First-principles data

- CuAg3Mo2Te8 (space group F222, orthorhombic), (010) in-plane biaxial strain of -1%: HSE calculated band gap 0.38 eV
- TaIr3 (space group I4/mmm, tetragonal): optB88-vdW calculated band gap 0.00 eV
- WAlS4 (space group Cmmm): HSE calculated band gap 0.00 eV
- YFeB (space group P4/nmm), at 8 GPa: GGA-PBEsol calculated band gap 0.00 eV
- MnF2 (space group P4/nbm, tetragonal): HSE calculated band gap 5.17 eV; vs measured: MnF2 (rutile, P42/mnm): band gap 9.0 eV
- SrAl2SnO6 (space group R32, rhombohedral): HSE calculated band gap 2.10 eV
- Li2MoSe4 (space group Fd-3m, cubic): HSE calculated band gap 1.02 eV
- CsRbAg2SSe (space group Amm2): BLYP+D3 calculated band gap 1.70 eV
- AlNb2Mo (space group Immm): LDA calculated band gap 0.00 eV
- MnPd2Al (space group P4/mmm, tetragonal): GGA-PBEsol (remark: not the ground state) calculated band gap 0.00 eV
- ZrO2 (space group Pnma, orthorhombic): WC calculated band gap 4.26 eV; vs measured: ZrO2 (P21/c): band gap 5.5 eV
- ordered Hf0.5Zr0.5Mo2O8 (space group Pm, monoclinic), (001) in-plane biaxial strain of +1.6%: GGA-PBEsol calculated band gap 3.24 eV
- W3Sn (space group Pm-3n): r2SCAN+SOC calculated band gap 0.00 eV
- ordered CsAl0.5Ga0.5C2O6 (space group P-1, triclinic), uniaxial [100] strain of +1%: LDA calculated band gap 4.01 eV
- Ir7In (space group Fm-3m, cubic): LDA calculated band gap 0.00 eV
- Zn4Cu3 (space group I4/mmm, tetragonal): HSE (remark: doubtful: it relaxed to a cell whose proportions differ from the given one's by over 8%) calculated band gap 0.00 eV
- Mg4ZnTe5 (space group R-3m): vdW-DF-C09 calculated band gap 0.00 eV
- Sn4Se5Te3 (space group P3m1): r2SCAN+D3(BJ) calculated band gap 0.00 eV
- ordered In0.8Ga0.2N (space group I-4, tetragonal), (001) in-plane biaxial strain of +2.4%: HSE12 calculated band gap 1.06 eV; vs measured: In0.8Ga0.2N (alloy, P63mc): band gap 0.98 eV (film, 10 K, photoluminescence)
- spinel ZnGa2O4 (space group Fd-3m, cubic), uniaxial [001] strain of -0.8%: HSE calculated band gap 4.35 eV
- Zr3TaGe2 (space group P-3m1, trigonal): r²SCAN calculated band gap 0.00 eV
- OsTlBr6 (space group R-3m), on the lattice of OsTlCl6: GW (G0W0@r2SCAN) calculated band gap 1.00 eV
- ordered Sn0.5Ge0.5O2 (space group Cmmm, orthorhombic): GW (G0W0@PBE) calculated band gap 2.56 eV
- ordered HfSn0.5Si0.5O4 (space group P2/m, monoclinic): HSE calculated band gap 4.04 eV
- C10F4N4S4 (space group P21/c, monoclinic): SCAN+rVV10 calculated band gap 1.56 eV
- Rb2KAg3Sb2 (space group R-3m, rhombohedral): B1WC calculated band gap 1.99 eV
- CrCo3S6 (space group R-3, rhombohedral): HSE calculated band gap 0.00 eV
- Ga8Se5S3 (space group P3m1), +2% biaxial strain in the (0001) plane: rev-vdW-DF2 calculated band gap 0.50 eV
- C12H10CuN12 (space group P-1), +0.75% biaxial strain in the (001) plane: r2SCAN+D4 calculated band gap 1.84 eV
- Ir2ZnAl (space group Fm-3m, cubic): LDA calculated band gap 0.00 eV
- CrGa3 (space group I4/mmm): HSE (remark: not the ground state) calculated band gap 0.00 eV
- NbMoC2 (space group P-6, hexagonal): GGA-PBEsol calculated band gap 0.00 eV